Computed values

## Mg4MnTe4Se [I-4]
r²SCAN+rVV10 results
calculated band gap: 2.63 eV

## Co2AlB2 [Cmmm]
r²SCAN, for the best-conducting or the mean polarisation results
remark: above a zero of ε1 at 1.32 eV that is too damped to count
energy of the lowest plasmon for the best-conducting or the mean polarisation: 22.60 eV

## inverse spinel NiFe2O4(110) surface [Imma]
r²SCAN results
remark: may be polar
surface energy: 1.51 J/m2

## Ca2La2In2N [I41/amd]
HSE06 results
density: 5.41 g/cm³
energy above competing phases: 46 meV/atom

## SrSb4O11 [P6_322]
r²SCAN results
magnetic moment: 0.00 μB/atom

## CdBeS2(102) surface [I-42d]
r²SCAN+rVV10 results
surface energy: 0.67 J/m2

## AgIn3As2Te2 [Fmm2]
r²SCANh results
calculated least direct gap: 0.66 eV
density: 5.73 g/cm³
energy above competing phases: 50 meV/atom

## CuMnCl3 [R-3]
r²SCAN+U+rVV10 results
remark: without scattering by spins
lattice thermal conductivity along a at 300 K by the Boltzmann equation in r2SCAN+U: 2.28 W/(m K)
lattice thermal conductivity along b at 300 K by the Boltzmann equation in r2SCAN+U: 2.28 W/(m K)
lattice thermal conductivity along c at 300 K by the Boltzmann equation in r2SCAN+U: 0.82 W/(m K)
mean lattice thermal conductivity with one isotope of each element at 300 K by the Boltzmann equation in r2SCAN+U: 1.80 W/(m K)
lattice thermal conductivity in its best direction at 300 K by the Boltzmann equation in r2SCAN+U: 2.28 W/(m K)

## RuAsTe [P2_1/c]
MPB, on r²SCAN with the gap of HSE06 results
remark: the shortest wavelength that was tried
shortest wavelength at which a waveguide's dispersion is anomalous: 840 nm

## Pr2SbO2 [I4/mmm]
r²SCAN results
remark: 4f moments left out
magnetic moment: 0.00 μB/atom

## Tm2MgGe2 [P4/mbm]
r²SCAN results
width of the hyperbolic range of photon energy: 0.00 eV
chroma C*: 2
lightness L*: 75
redness a*: -2
yellowness b*: 1
least plasma energy over polarisations: 2.50 eV

## MnFeSi2 [P2_1]
r²SCAN results
share of the positive part of the expansion at 300 K that modes with a negative Grüneisen parameter cancel, by r2SCAN: 0.00 %
mean linear thermal expansion at 300 K in the full quasi-harmonic approximation by r2SCAN: 11.6 10⁻⁶/K

## MoTe2 [P63/mmc]
HSE06+D3 results
calculated least direct gap: 1.34 eV
density: 8.48 g/cm³
energy above competing phases: -120 meV/atom
lab value: smallest direct gap 1.06 eV (roughly, as the A exciton's energy, at an unstated temperature, by spectroscopic ellipsometry, on exfoliated multilayer flakes), density 7.7 g/cm³ (hexagonal, 298 K)

## YWB4 [Pbam], temperature: 300, mass of: B, mass: 40.0
Boltzmann equation in r²SCAN, with B's mass set to 40 results
mean lattice thermal conductivity at 300 K by the Boltzmann equation in r2SCAN, with one element's mass changed: 19.48 W/(m K)
lattice thermal conductivity in its best direction at 300 K by the Boltzmann equation in r2SCAN, with one element's mass changed: 22.71 W/(m K)
lattice thermal conductivity in its worst direction at 300 K by the Boltzmann equation in r2SCAN, with one element's mass changed: 16.85 W/(m K)
ratio of the best direction's lattice thermal conductivity to the worst's at 300 K by the Boltzmann equation in r2SCAN, with one element's mass changed: 1.35
mean lattice thermal conductivity with one isotope of each element at 300 K by the Boltzmann equation in r2SCAN, with one element's mass changed: 20.91 W/(m K)
mean width of the phonons, as a share of their frequency, at 300 K by the Boltzmann equation in r2SCAN, with one element's mass changed: 0.31 %

## Hf3SnO8 [P1]
PBEsol, quasi-harmonic to first order results
mean linear thermal expansion at 300 K by PBEsol: 5.2 10⁻⁶/K
mean linear thermal expansion from 300 to 1000 K by PBEsol: 6.4 10⁻⁶/K
mean Grüneisen parameter at 300 K by PBEsol: 1.17
thermal pressure coefficient at 300 K by PBEsol: 3.19 MPa/K
thermal expansion along a at 300 K by PBEsol: 4.1 10⁻⁶/K
thermal expansion along b at 300 K by PBEsol: 1.3 10⁻⁶/K
lab value: Hf3SnO8 (alloy, Pbcn): linear thermal expansion coefficient 4 10⁻⁶/K (303 to 1073 K, approximate mean over 30 to 800 degC)

## WGe2(210) surface [Pnma]
r²SCAN results
surface energy: 1.94 J/m2